MACE-MPA-0 (machine-learned potential) predicts that AlGa₂ScO₆ (Cm, monoclinic) has an average volume per atom of 11 Å³ per atom.
SevenNet-0 (machine-learned potential) gives NaPt4Sb2 (R-3m) an average volume per atom of 21 Å³ per atom.
PBEsol predicts that Rb2VPAs (Immm) (at 4.5 GPa) has an average volume per atom of 24 Å³ per atom.
MACE-MPA-0 (machine-learned potential) gives LuLaO₃ (C2/m, monoclinic) (+0.75% uniaxial strain along [010]) an average volume per atom of 15 Å³ per atom.
WC predicts that ZrOSe (F-43m, cubic) has an average volume per atom of 17 Å³ per atom.
MACE-MPA-0 (machine-learned potential) predicts that ordered PdNiGe₀.₅Si₁.₅ (Pm, monoclinic) has an average volume per atom of 14 Å³ per atom.
MACE-MPA-0+D3(BJ) (machine-learned potential) predicts that PI₃ (R-3, rhombohedral) (remark: doubtful: it relaxed to a cell whose proportions differ from the given one's by over 8%) has an average volume per atom of 33 Å³ per atom.
PET-OMat-S (machine-learned potential) gives B2 PdAl (Pm-3m) an average volume per atom of 15 Å³ per atom.
r2SCAN predicts that AlKGeO₄ (P31c, trigonal) has an average volume per atom of 15 Å³ per atom.
Experiment gives Ir (Fm-3m) a volume of 14.15 Å³/atom (diffraction). vdW-DF-cx gives Ir an average volume per atom of 14 Å³ per atom.
MACE-MPA-0 (machine-learned potential) gives SnS₂ (Fd-3m, cubic) an average volume per atom of 24 Å³ per atom.
PBEsol predicts that ZnMn₂Te₃ (P-3m1, trigonal) (-0.5% uniaxial strain along [0001]) has an average volume per atom of 22 Å³ per atom.
r2SCAN gives TiSi (Cmmm, orthorhombic) an average volume per atom of 14 Å³ per atom.
PBE+SOC predicts that B3 AlP has an average volume per atom of 21 Å³ per atom.
PBE predicts that Pt2NiSb2 (Ibam) has an average volume per atom of 18 Å³ per atom.
MACE-MPA-0 (machine-learned potential) predicts that ordered W₀.₅Mo₀.₅B₂ (P-3m1, trigonal) (P-3m1 order with 14% unlike pairs) has an average volume per atom of 9 Å³ per atom.
PET-OMat-S (machine-learned potential) predicts that ZrTi2N3 (P-3m1) (at 7.5 GPa) has an average volume per atom of 10 Å³ per atom.
MACE-MPA-0 (machine-learned potential) predicts that ordered SrZr₀.₅Ti₀.₅O₃ (P4/mcc, tetragonal) has an average volume per atom of 13 Å³ per atom.
r2SCAN gives ordered Ga₀.₂₅In₀.₇₅N (P-43m, cubic) an average volume per atom of 15 Å³ per atom.
PBEsol predicts that In₈CuAu (C222, orthorhombic) has an average volume per atom of 23 Å³ per atom.
GFN1-xTB (tight binding) gives 3R-MoSSe (R3m, rhombohedral) (remark: doubtful: it relaxed to a cell whose proportions differ from the given one's by over 8%) an average volume per atom of 19 Å³ per atom.
EAM (force field) predicts that L12-ordered AgCu₃ has an average volume per atom of 13 Å³ per atom.
In the lab, CsNaSe (P4/nmm) shows a volume of 33.56 Å³/atom (diffraction). MACE-MPA-0 (machine-learned potential) gives CsNaSe (P4/nmm, tetragonal) an average volume per atom of 42 Å³ per atom.
PET-OMat-S (machine-learned potential) gives TiVTa₂Si₄ (Pmm2, orthorhombic) an average volume per atom of 15 Å³ per atom.